Compound  Space group  System  Method  Remark  Result  lab value
nitrogen-on-oxygen substitutional defect in amorphous indium-gallium-zinc oxide (In:Ga:Zn molar ratio of 2:1:3)  -  at an O site originally bonded to Ga at 1.87 Å, Zn at 1.97 Å, Zn at 2.02 Å, Zn at 2.20 Å  DD-PBE0  a learned potential made the glass; not checked against measurements, and a related check on crystals missed; one site in one model  (+1/-1) CTL below the CBM 1.11 eV; (+1/-1) CTL above the VBM 1.91 eV  -
solid Ga(NH3)Cl3  -  molecular crystal, space group Pbca, 8 formula units per primitive cell, hypothetical packing copied from the Al analogue  r2SCAN+rVV10//rev-vdW-DF2  the same calculation in rev-vdW-DF2 missed its lab check on differences between like compounds; melting and decomposition are ignored; a free molecule has an imaginary mode  log10 of the 25 °C saturation vapor pressure in Pa -4.5; log10 of the 100 °C saturation vapor pressure in Pa -0.7; log10 of the 150 °C saturation vapor pressure in Pa 1.2; log10 of the 200 °C saturation vapor pressure in Pa 2.6; sublimation point at 1 Torr 456 K  -
InGaZnO₄ quenched into the amorphous state at 270 K ps⁻¹  -  Zn atom (bonded to 4 O at 1.99 to 2.11 Å), defect-free, quenched sample 8  r2SCAN meta-GGA  such values missed their lab check; a learned potential made the glass  ⁶⁷Zn quadrupole coupling constant (C_Q) 33.4 MHz; quadrupolar asymmetry 0.30  -
amorphous In-Ga-Zn-O (In:Ga:Zn = 5:1:6)  -  hydroxyl's O at an O vacancy holding two H (charge +2)  LAK on r2SCAN geometries  such values missed their lab check; a learned potential made the glass; some sites include a lasting rearrangement of the glass  absolute value of C_Q(¹⁷O), averaged over 4 sites 3.75 MHz; smallest absolute ¹⁷O quadrupole coupling constant C_Q among 4 sites 3.04 MHz; highest absolute value of C_Q(¹⁷O) across 4 sites 4.12 MHz; 1σ dispersion in the magnitude of C_Q (e²qQ/h) for ¹⁷O over 4 sites 0.51 MHz  -
diamond cubic Si  Fd-3m  Sb–vacancy pair (Sb(Si)–V(Si)), net spin 1 μB at charge 0 and 0 μB at charge -1, in a metastable form at charge 0  DD-r2SCAN  the spin is unsure; may be a broken-symmetry spin state; it has rearranged away from the named sites  (0/-1) CTL above the VBM 0.82 eV; (0/-1) CTL below the CBM 0.33 eV  -
vapor-phase reaction of (acetylacetonato)(1,5-cyclooctadiene)iridium with H₂ yielding IrH₂(acac)(cod)  -  acac: acetylacetonate, cod: 1,5-cyclooctadiene  transition-state theory with Eckart tunneling on ωB97M-V//ωB97X-D3(BJ)  this method missed its lab check on rates; may be far slower at low pressure  log10(k∞/k_coll) at 100 °C -10.7; log10(k∞/k_coll) at 200 °C -9.1; log10(k∞/k_coll) at 300 °C -8.1; log10(k∞/k_coll) at 400 °C -7.4  -
reaction (MeCp)* + O* → cyclo[C(CH2)CHCHCHCH]* + OH* on Ir(211)  -  -  RPBE//rev-vdW-DF2  not checked against measurements  energy of reaction with all species adsorbed separately -0.01 eV  -
clean RuAl(110)  -  C atom (bonded to N and 2 C; C-N 1.37 Å, C-C 1.41 to 1.45 Å) of intact adsorbed benzotriazole, coverage 1.00 per nm²  r2SCAN ΔSCF on r2SCAN+rVV10 geometries  not checked against measurements  core-level C 1s binding-energy shift (relative to C bonded to N and 2 C in gaseous benzotriazole, 1.38, 1.40 and 1.41 Å from its heavy neighbours, after adding the adsorbate-free surface's work function) -1.47 eV; initial-state part of the C 1s shift (relative to C bonded to N and 2 C in gaseous benzotriazole, 1.38, 1.40 and 1.41 Å from its heavy neighbours, after adding the adsorbate-free surface's work function) 1.56 eV; final-state (screening) part of the C 1s shift (relative to C bonded to N and 2 C in gaseous benzotriazole, 1.38, 1.40 and 1.41 Å from its heavy neighbours, after adding the adsorbate-free surface's work function) -3.03 eV  -
clean Si₀.₅Ge₀.₅(001)-(2×1) strained to Si (−2.0%)  -  reaction SiH3CH3(g) → SiH2CH3* + H* (dissociative adsorption) at the two atoms of one dimer (bare Si and bare Si), 2.36 nm² cell  transition-state theory on HSE06-D3(BJ)//r2SCAN+rVV10  r2SCAN+rVV10 missed its lab check on barriers; one random arrangement of the alloy  lg(r/s⁻¹) per free surface site, gas → TS, 1 Torr, 400 °C 3.3; lg(r/s⁻¹) per free surface site, gas → TS, 1 Torr, 600 °C 3.0; lg(r/s⁻¹) per free surface site, gas → TS, 1 Torr, 800 °C 2.9; lg(r/s⁻¹) per free surface site, gas → TS, 1 Torr, 1000 °C 2.8; log10 of the surface reaction rate constant in s⁻¹, starting from the adsorbed state, at 400 °C 9.5; log10 of the surface reaction rate constant in s⁻¹, starting from the adsorbed state, at 600 °C 10.1  -
Ge(NH₂)₂ + Cl⁻ channel of DEA to gaseous GeCl(NH₂)₂  -  -  ωB97M-V//ωB97X-D3(BJ)  not checked against measurements  0 K thermochemical threshold energy -1.61 eV  -
dissociation of adsorbed C₂H₂ into adsorbed CHC and H on CH₃C-precovered Rh(111) (4.0 CH₃C per nm²)  -  1.01 nm² cell  harmonic transition-state theory on rev-vdW-DF2  this method missed its lab check on clean surfaces' barriers  log10(k1/s⁻¹), forward step, T = 200 °C 4.8; log10(k1/s⁻¹), forward step, T = 300 °C 6.4; log10(k1/s⁻¹), forward step, T = 400 °C 7.5; 300 °C reverse rate constant per site at unit coverages, log10(k/s⁻¹) 7.2  -
monoclinic (P21/c) ZrO2 with Y on 12.5% of the cation sites and compensating vacancies on 3.12% of the O sites, with the dopants filling adjacent cation planes in turn, normal to the polar phase's a axis  -  stress-free, Zr28Y4O62 cell  DFT (PBEsol)  -  orientationally averaged static dielectric constant, clamped cell 19.9; average high-frequency dielectric constant ε∞ 5.10; lowest principal clamped static permittivity ε^S 16.7; second-largest principal static permittivity at constant strain 20.7; largest principal static dielectric constant at fixed strain 22.2  -
perovskite SrHfO₃ with 1 Ga_Hf and 1 Ta_Hf substitutions in 8 formula units  -  lowest arrangement found, stress-free, space group P-1, pseudocubic axes a ≤ b ≤ c, single domain at 0 K and fixed strain  DFT (PBEsol)  the same calculation in r2SCAN+rVV10 missed its lab check  minimum principal static relative permittivity 28.2; middle principal value of the diagonalised static permittivity tensor 31.3; largest principal static dielectric constant 40.0  -
gas-phase reaction Nb(SiMe3)F4 → NbF4 + SiMe3  -  -  CCSD(T)//PBE0-D3(BJ)  not checked against measurements  DH_298 (bond dissociation enthalpy) 202.2 kJ/mol  -
near-interface C dangling bond backed by three Si, SiO₂ on 4H-SiC(11-20)  -  0.9 Å into the 4H-SiC from interface 2  HISS  one site in one model; one charge is only metastable; the same calculation in HSE06 failed its lab check  +1/0 trap level above the valence band edge of 4H-SiC -0.04 eV  -
amorphous In-Ga-Zn-O (In:Ga:Zn = 4:1:1)  -  O atom (bonded to 4 In at 2.12 to 2.40 Å), defect-free, quenched sample 3  r2SCAN with semicore states  such values missed their lab check; a learned potential made the glass  C_Q(¹⁷O) 0.98 MHz  -
CH₃NC(CH₂)NCH₂* + O* → CH₃NC(CH₂)NCH* + OH* step on the (10-11) surface of Ru  -  -  optB88-vdW//rev-vdW-DF2  the same calculation in rev-vdW-DF2 missed its lab check  activation energy relative to the separately adsorbed reactants 1.49 eV  -
gaseous ZnH(OMe)  -  name: hydrido(methoxo)zinc  B2GP-PLYP-D3(BJ)//ωB97X-D3(BJ)  not checked against measurements  vertical ionization energy 9.82 eV; adiabatic ionization energy (AIE) 9.43 eV  -
monoclinic ZrO2  P21/c  C on O's site next to interstitial H, charge 0, spin 1/2, on the O site with 3 Zr at a mean 2.09 Å, about C1 symmetry, nucleus: Zr with 6 O at 2.10 to 2.24 Å, 1 C at 2.21 Å and 1 H at 2.25 Å, 2.21 Å from the atom with the most spin  HSE06 hybrid DFT  this charge is never the stable one  spin-up minus spin-down electron count in the atom's Voronoi cell 0.015 electrons; local s-channel spin population (PAW-sphere projection) 0.003 electrons; p-orbital spin population in the atom's PAW sphere 0.002 electrons; Nd↑ − Nd↓ in the atom's PAW sphere 0.004 electrons; f component of the site's PAW-sphere spin magnetisation 0.001 electrons  -
GaAs  F-43m  in shear on (110) along [001], other stresses relaxed  r2SCAN meta-GGA  -  small-strain shear modulus 59 GPa  -
non-crystalline Si₃N₄ with 4.3 surface NH₂ and 4.3 surface NH per square nanometer  -  reaction Ru(tmm)(CO)3 → Ru(tmm)(CO)2* + CO (Ru(tmm)(CO)3 = tricarbonyl(trimethylenemethane)ruthenium) at a full inhibitor layer of 2,2,6,6-tetramethyl-3,5-heptanedione (enol) (bound by Hthd + NH2* → C11H19O2* + NH3; 1.7 per nm²), 1.16 nm² cell, gas at 10 Pa  transition-state theory on rev-vdW-DF2//r2SCAN+rVV10  not checked against measurements; from a constrained structure, not a true saddle; its edge-sharing tetrahedra may be unusually reactive; one patch of a glass that a learned potential made; the slab has a lower form; with estimated vibrations  log10 of the surface reaction rate constant relative to the adsorbed state, k in s⁻¹, T = 250 °C -37.4  -
Mo(321) surface  Im-3m  -  rev-vdW-DF2  not checked against measurements  surface energy 3.31 J m-2  Mo (Im-3m): mean surface energy = 1.96 J/m² (solid at melting point)
hydroxylated α-cristobalite SiO₂(101) (single silanols, 4.9 OH/nm²)  -  C atom (in C10H24MoN3; bonded to 3 H and N; one of 2 alike) of the adsorbed product of the step O-H* + Mo(NtBu)2(NMe2)2 → O-Mo(NtBu)2(NMe2)* + HNMe2, coverage 0.61 per nm²  HSE06 ΔSCF on r2SCAN+rVV10 geometries  not checked against measurements; the product may have lower forms  core-level C 1s binding-energy shift (relative to C bonded to 3 H and N in gaseous Mo(NtBu)2(NMe2)2) 0.47 eV  -
amorphous Si₄₀O₇₀ cell representing SiOₓ at x = 1.75  -  one H2O molecule, at one cell's bottleneck, in a ring of 7 Si and 5 O atoms, centred 1.97 Å from the nearest atom of the undisturbed glass, closest contact H to O 2.16 Å  transition-state theory on r2SCAN+rVV10  not checked against measurements; the glass is a bond-switching model; may hold only below about 10^3 Pa; uncertain by an order of magnitude or more; a real film may be far more permeable  log10 P at 25 °C for that cell (dilute-gas permeability P in mol/(m·s·Pa)) -25.5  -
gaseous NiCl(OH2)  -  name: aquachloronickel  ωB97M-V//ωB97X-D3(BJ)  not checked against measurements  adiabatic ionization energy (AIE) 8.03 eV  -
OsAl  Pm-3m  interstitial Cl, most stable site, Cl next to 2 Al and 4 Os  r2SCAN meta-GGA  -  energy quantum of the softest of the three localised chlorine vibrations with the host held fixed 45 meV; Cl vibrational energy ħω (middle of three modes, frozen host lattice) 45 meV; energy of the highest of the three local vibrational modes of Cl in a frozen host lattice 47 meV  -
amorphous In-Ga-Zn-O (In:Ga:Zn = 1:1:2)  -  In atom (neighbours O at 2.11, 2.12, 2.17, 2.24 and 2.31 Å; nearest metal In at 3.27 Å; 2.46 Å from the defect) at an O vacancy (charge +1; the missing O was bonded to 2 In and 2 Zn; nearest metals Zn at 1.9 Å, In at 2.0 Å, In at 2.5 Å, Zn at 3.0 Å and Ga at 3.4 Å)  LAK on r2SCAN geometries  a learned potential made the glass; this form is never the stable one in HSE06  l = 0 component of the spin population in the atom's PAW augmentation sphere 0.003 electrons; p-orbital spin population in the atom's PAW sphere 0.004 electrons; atomic d spin population ρd within the PAW radius 0.004 electrons  -
orthorhombic Pca2₁ HfO₂  -  (001) film at -3% biaxial strain, single domain, axis 1 the long one and 3 along the polarization as counted from fluorite  DFT (PBEsol)  not checked against measurements  elastic stiffness constant C44 96 GPa; elastic stiffness constant C55 110 GPa; elastic stiffness constant C66 161 GPa  -
CaAuBi  F-43m  -  DFT (PBEsol)  without dispersion, so weakly bound layers or chains may lie too far apart  lattice parameter along the a axis 6.845 Å  a = 6.851 Å (diffraction)
the gas-phase dissociative electron attachment e⁻ + NHSiMe3 → SiMe3⁻ + NH  -  parent molecule: trimethylsilylaminyl radical  PBE0-D3(BJ)//ωB97X-D3(BJ)  not checked against measurements  0 K thermochemical threshold energy 3.10 eV  -
gas-phase ion-pair formation e⁻ + SiMe2(CF3) → SiMe2⁺ + CF3⁻ + e⁻  -  -  B2GP-PLYP-D3(BJ)//ωB97X-D3(BJ)  not checked against measurements  0 K thermochemical threshold energy 8.68 eV  -
romarchite (SnO)  -  O vacancy, charge 0, atom: O with 4 Sn at 2.22 to 2.24 Å, 2.7 Å from the defect  PBEsol ΔSCF on r2SCAN geometries  such values missed their lab check  O 1s core-level binding energy shift from the defect-free crystal -0.02 eV  -